PBEsol predicts that PtPd5Ge3 (Amm2) has a density of states within about 0.2 eV of the Fermi level of 0.237 states/eV per atom.

PET-OMat-S (machine-learned potential) gives NiFe3Si2 (Amm2) a shear modulus (Hill average) of 53.56 GPa, a Young's modulus (Hill average) of 145.4 GPa and a highest zone-centre vibration of the computed cell of 369.1 cm⁻¹.

PET-OMat-S (machine-learned potential) gives a neutral Te vacancy in PtSeTe (P3m1) (27-atom cell, from the pure elements) a defect formation energy of 1.8 eV.

r²SCAN+D3(BJ) predicts that a freestanding sheet of As2Se3 (C2/m) (2 layers) has an electron affinity of 4.4 eV.

PBE predicts that the (010) surface of FeB-type TiSi (Pnma) (11.0 Å film) has a mean distance to the nearest neighbour of 2.462 Å, a distance between the film's outermost nuclei of 9.318 Å and a shortest distance between two atoms of 2.375 Å.

PBE predicts that ε-TiH2(101) surface (10.2 Å film) has a calculated band gap of 0.0 eV. In experiments on bulk TiH2 (Fm-3m), the band gap is 0 eV (metallic, no gap).

HSE06 predicts that neutral V_Ge in SnGeSeTe (R3m) (28-atom cell) has a calculated widest gap near the Fermi level of 0.771 eV and a calculated gap between filled and empty levels of 0.000 eV.

PET-OMat-S (machine-learned potential) predicts that AlSc2N3 (Cmc21) has a lowest optical phonon at the zone centre (negative if imaginary) of 220.3 cm⁻¹.

LAK gives a freestanding sheet of SnMgI6 an electron affinity of 5.1 eV.

PBE0 gives a neutral As-on-Ga antisite in GaAlAsSb (R3m) (under +0.8% of biaxial strain in the (0001) plane (on the ordered crystal's own axes), 28-atom cell) (remark: doubtful) a net spin moment of the cell of 0.000 μB.

PBE predicts that Cu2CeSiGe (I4mm) has a net moment of 0.1 μB per atom.

r2SCAN predicts that Ag_Zn in ZnMgO2 (P3m1) (1 in 9) has a net spin moment of the cell of 1 μB and a largest spin moment on one atom of 0.285 μB.

r2SCAN predicts that Nb5Hf3C5N3 (Amm2) has a volume of 11 Å³ per atom.

HSE06@PBE gives a freestanding sheet of GaInSeTe (R3m) (3 layers) a calculated smallest direct gap of 0.716 eV.

PBE predicts that GaPt2Sb(100) surface (Pmn21) (3.8 Å film) has a density of states within about 0.2 eV of the Fermi level of 0.581 states/eV per atom.

PBE gives trigonal Te(0001) surface (P3121) (11.9 Å film) a mean distance to the nearest neighbour of 3.110 Å, a distance between the film's outermost nuclei of 9.413 Å and a shortest distance between two atoms of 3.109 Å.